First-principles data

Q: What does r2SCAN give for AlMoV2 (space group Ama2, No. 40)?
A: The density of states within about 0.2 eV of the Fermi energy is 1.162 states/eV per atom.

Q: What does HSE06 give for HgNiPt4 (space group P4/mmm, No. 123)?
A: The computed band gap E_g is 0.00 eV.

Q: What does PBEsol give for InScY2N4 (space group P4/mmm, No. 123) (-1.5% biaxial strain in the (001) plane) (remark: without LO-TO splitting)?
A: The highest optical phonon frequency at Γ is 485 cm^-1.

Q: What does r2SCAN give for Y2AgO2 (space group I4/mmm) (remark: without LO-TO splitting)?
A: The highest optical phonon frequency at Γ is 525 cm^-1.

Q: What does rVV10 give for AsAt3 (space group R-3, No. 148)?
A: The E_f is -0.30 eV atom⁻¹.

Task: estimate the HISS result for RuTi2 (space group Cmcm, No. 63).
Answer: density of states within about 0.2 eV of the Fermi energy 0.516 states/eV per atom

Q: What does PBEsol give for Ag3LiRu2Sc6 (space group I4mm, No. 107)?
A: The longitudinal sound velocity v_l (polycrystalline) is 4.870 km s⁻¹, the polycrystalline transverse sound velocity is 2.576 km s⁻¹ and the Debye characteristic temperature from elastic data is 326.1 K.

Task: estimate the GLLB-SC result for ordered As2Se1.5Te1.5 (space group Cm, No. 8) (-3% biaxial strain in the (100) plane, other dimensions held).
Answer: computed band gap E_g 0.64 eV
When unstrained As2Se1.5Te1.5 (alloy, amorphous) is measured, the optical gap is 0.94 eV (optical absorption edge).

Task: estimate the SevenNet-l3i5 (machine-learned potential) result for RhMoW6 (space group Cmmm, No. 65).
Answer: lowest optical phonon frequency at Γ (imaginary shown as negative) 91.48 cm^-1

Task: estimate the PBEsol result for CoRhW2 (space group I4/mmm, No. 139).
Answer: unit-cell edge length a 3.784 angstrom, unit-cell parameter c 7.615 angstrom, ρ 16.13 g/cm3 and average nearest-neighbour interatomic distance 2.676 angstrom

Task: estimate the PBEsol result for Be4CdS2Se3 (space group Imm2, No. 44) (-1.5% uniaxial strain along [010]).
Answer: V/N 17.4 A^3/atom

Q: What does HSE06 give for Hg4CdSTe4 (space group Imm2, No. 44) (on the lattice of MgHg4STe4)?
A: The computed band gap E_g is 0.16 eV.

Q: What does PET-OMat-S (machine-learned potential) give for TiCuAl2 (space group P4/mmm)?
A: The shear modulus (VRH average) is 70.62 GPa, the VRH-averaged elastic modulus E is 175.6 GPa, the second-order elastic constant C11 is 186.1 GPa, the second-order elastic constant C12 is 71.13 GPa, the second-order elastic constant C13 is 84.02 GPa and the second-order elastic constant C33 is 174.9 GPa.

Q: What does PBEsol give for ordered Hf0.75Zr0.25O2 (space group P-4m2, No. 115) (-2.25% biaxial strain in the (100) plane) (remark: without LO-TO splitting)?
A: The highest optical phonon frequency at Γ is 682 cm^-1.

Q: What does PBEsol give for rock-salt ZrN (space group Fm-3m) (+1.6% biaxial strain in the (110) plane)?
A: The V/N is 12.0 A^3/atom.
Experiment gives unstrained ZrN (Fm-3m) a volume of 11.99 Å³/atom (diffraction).

Q: What does revPBE0 give for NbAlO4 (space group I41md, No. 109)?
A: The computed band gap E_g is 4.48 eV.

Q: What does PBEsol give for MoTa2W3 (space group Cmm2)?
A: The longitudinal sound velocity v_l (polycrystalline) is 4.926 km s⁻¹, the polycrystalline transverse sound velocity is 2.522 km s⁻¹ and the Debye characteristic temperature from elastic data is 332.4 K.

Task: estimate the PBEsol result for Ti3Si4 (space group I4/mmm, No. 139).
Answer: V/N 14.4 A^3/atom

Task: estimate the HISS result for Ga2Zn2TbSr (space group P-3m1, No. 164).
Answer: V/N 22.7 A^3/atom

Q: What does r2SCAN give for Ga4V2Ag (space group I4/mmm, No. 139)?
A: The density of states within about 0.2 eV of the Fermi energy is 0.489 states/eV per atom.

Q: What does PET-OMat-S (machine-learned potential) give for AlSrBaGe (space group Amm2, No. 38)?
A: The V/N is 33.7 A^3/atom.

Q: What does HSE06 give for Al3Ir2Fe (space group P4/mmm, No. 123)?
A: The E_f is -0.78 eV atom⁻¹.

Q: What does PBEsol give for ZnHgSSe (space group P63mc, No. 186)?
A: The E_f is -0.45 eV atom⁻¹.

Q: What does r2SCAN-L give for ZrHfS2Te2 (space group P-3m1, No. 164)?
A: The density of states within about 0.2 eV of the Fermi energy is 0.284 states/eV per atom.

Q: What does AM05 give for NiSrP (space group P-6m2, No. 187)?
A: The V/N is 19.4 A^3/atom.

Q: What does MS2 give for RuTa2 (space group I4/mmm, No. 139)?
A: The computed band gap E_g is 0.00 eV.

Q: What does PET-MAD-S 1.6 (machine-learned potential) give for AlLi2BSe4 (space group I-4, No. 82) (remark: without LO-TO splitting)?
A: The highest optical phonon frequency at Γ is 561 cm^-1.

Task: estimate the vdW-DF-cx result for NiLuAs (space group P63/mmc, No. 194).
Answer: V/N 17.0 A^3/atom

Task: estimate the optPBE-vdW result for AlMn (space group Pm-3m, No. 221) (+1.6% biaxial strain in the (110) plane, other dimensions held).
Answer: density of states within about 0.2 eV of the Fermi energy 1.107 states/eV per atom, average Fermi velocity 2.439 10⁵ m/s, spin polarization P close to the Fermi level -79.72 %, largest local magnetic moment (spin contribution) 1.882 Bohr magnetons, strain energy 6.613 meV/atom and mean in-plane stress (negative in compression) 4.928 GPa
Experiment gives unstrained AlMn (τ, P4/mmm) an ordered moment of 1.94 μB (for Mn).

Q: What does r2SCAN give for Hf2PdH2 (space group I4/mmm)?
A: The E_f is -0.55 eV atom⁻¹.

Task: estimate the PET-OMAD-S (machine-learned potential) result for InSc2N3 (space group C2/m, No. 12).
Answer: V/N 11.6 A^3/atom

Q: What does HSE06 give for ThCs2Cl4IBr (space group Cm, No. 8)?
A: The unit-cell edge length a is 14.35 angstrom, the lattice constant b is 7.831 angstrom, the unit-cell parameter c is 6.414 angstrom, the ρ is 3.904 g/cm3, the average nearest-neighbour interatomic distance is 2.974 angstrom and the cell angle beta (conventional cell) is 92.06 deg.